Calculated properties

GGA-PBEsol run on Co3Pd, (0001) film, about 8 Å thick, with W for the outermost Pd finished: magnetic moment = 0.9 Bohr magnetons per atom
DFT-LDA run on PtSn2V2Se10 (space group Cm) finished: magnetic moment = 0.1 Bohr magnetons per atom
r²SCAN run on Fe8 Pt1(100) (space group I4/mmm, tetragonal), film 17.1 angstroms in thickness finished: magnetic moment = 2.5 Bohr magnetons per atom
DFT-LDA run on CoNi2Zn (space group R-3m) finished: magnetic moment = 0.6 Bohr magnetons per atom
r²SCAN run on Co2 Mn1 Sn3 (space group Cmmm, orthorhombic) finished: magnetic moment = 0.8 Bohr magnetons per atom
HSE run on Gd1 Pt1 Si1, (110)-oriented slab, thickness ≈ 7 Å finished: magnetic moment = 2.4 Bohr magnetons per atom
HSE run on Co2 Rh1(100) (space group P4/nmm, tetragonal), film 5.2 angstroms in thickness finished: magnetic moment = 1.8 Bohr magnetons per atom
DFT-LDA run on Ge1 Mn1 Sc1(001) (space group I4/mmm, tetragonal), film 20.1 angstroms in thickness finished: magnetic moment = 0.5 Bohr magnetons per atom
GGA-PBEsol run on Cr1 Fe2 Rh1(100) (space group I4/mmm, tetragonal), film 3.6 angstroms in thickness finished: magnetic moment = 1.4 Bohr magnetons per atom
r²SCAN run on ilmenite NiTiO3 (space group R-3) finished: magnetic moment = 0.4 Bohr magnetons per atom; vs experimental value: saturation moment per atom = 0.446 μB (in a saturating field, 1.5 K, pulsed-field magnetisation)
r²SCAN run on BaRu2O8 (space group C2/m), (110) surface, 9.4 Å film finished: magnetic moment = 0.2 Bohr magnetons per atom
r2SCAN+rVV10 run on perovskite calcium ferrate(IV) (space group Pnma, orthorhombic), (100) surface plane, film 10.5 angstroms in thickness finished: magnetic moment = 0.8 Bohr magnetons per atom
r²SCAN run on Co3 Pd2 Pt1 (space group C2/m, monoclinic) finished: magnetic moment = 1.2 Bohr magnetons per atom
r²SCAN run on nickel(II) antimonate (NiSb2O6) (space group P42/mnm, tetragonal), (100) surface plane, film 7.0 angstroms in thickness finished: magnetic moment = 0.2 Bohr magnetons per atom
HSE12 run on Mn2TiS4 (space group Cm), (010) surface, 4.8 Å film finished: magnetic moment = 1.0 Bohr magnetons per atom
GGA-PBEsol run on Ni1 Pt3(100) (space group I4/mmm, tetragonal), film 3.8 angstroms in thickness finished: magnetic moment = 0.4 Bohr magnetons per atom
GGA-PBEsol run on Cu1 Mg4 O5(110) (space group I4/mmm, tetragonal), film 6.3 angstroms in thickness finished: magnetic moment = 0.0 Bohr magnetons per atom
HSE run on MnFeAu4Ag12 (space group P-1) finished: magnetic moment = 0.5 Bohr magnetons per atom
GGA-PBEsol run on Fe1 O6 Sb2, (100)-oriented slab, thickness of about 9 Å, with substitution of the outermost O by S finished: magnetic moment = 0.4 Bohr magnetons per atom
DFT-LDA run on Mn1 Si1 Sr1(100) (space group P4/nmm, tetragonal), film 3.9 angstroms in thickness finished: magnetic moment = 0.8 Bohr magnetons per atom
HSE run on Fe4 Ni1 Pt1, (110)-oriented slab, roughly 8 angstroms thick, using the ordered phase's crystallographic axes, outermost iron atoms replaced by cobalt finished: magnetic moment = 1.9 Bohr magnetons per atom
GGA-PBEsol run on Fe5Si2Ge (space group I4/mmm) finished: magnetic moment = 0.5 Bohr magnetons per atom
r²SCAN run on Pd7 V5(100) (space group C2/m, monoclinic), film 4.1 angstroms in thickness (remark: doubtful: the cells may be in different spin or electronic states, so their differences needn't come from the stated change) finished: magnetic moment = 1.1 Bohr magnetons per atom
r²SCAN run on Ni1 Pt8 (space group I4/mmm, tetragonal) (remark: doubtful) finished: magnetic moment = 0.3 Bohr magnetons per atom
DFT-LDA run on wurtzite manganese(II) telluride (remark: not the ground state) finished: magnetic moment = 2.4 Bohr magnetons per atom
GGA-PBEsol run on Co4 Mo1 Nb1(10-10) (space group P-3m1, trigonal), film 8.1 angstroms in thickness (remark: doubtful) finished: magnetic moment = 0.2 Bohr magnetons per atom
HSE03 run on F12 Ni1 Ta2 (space group P-1, triclinic), 2D sheet, 1L finished: magnetic moment = 0.1 Bohr magnetons per atom
HSE run on Ti2Cu3Al (space group P63/mmc), (10-10) surface, 8.5 Å film finished: magnetic moment = 0.5 Bohr magnetons per atom
r²SCAN run on Mo2CoRh5 (space group Amm2) finished: magnetic moment = 0.2 Bohr magnetons per atom
GGA-PBEsol run on ordered Fe2GaSn0.5Ge0.5 (space group I4/mmm, tetragonal) finished: magnetic moment = 0.1 Bohr magnetons per atom
HSE06+D3(BJ) run on Hf2 S3 Se3 V1 (space group Cm, monoclinic), 2D sheet, 1L finished: magnetic moment = 0.1 Bohr magnetons per atom
r²SCAN run on IrCo4Ni3 (space group P3m1), (11-20) surface, 5.1 Å film finished: magnetic moment = 1.4 Bohr magnetons per atom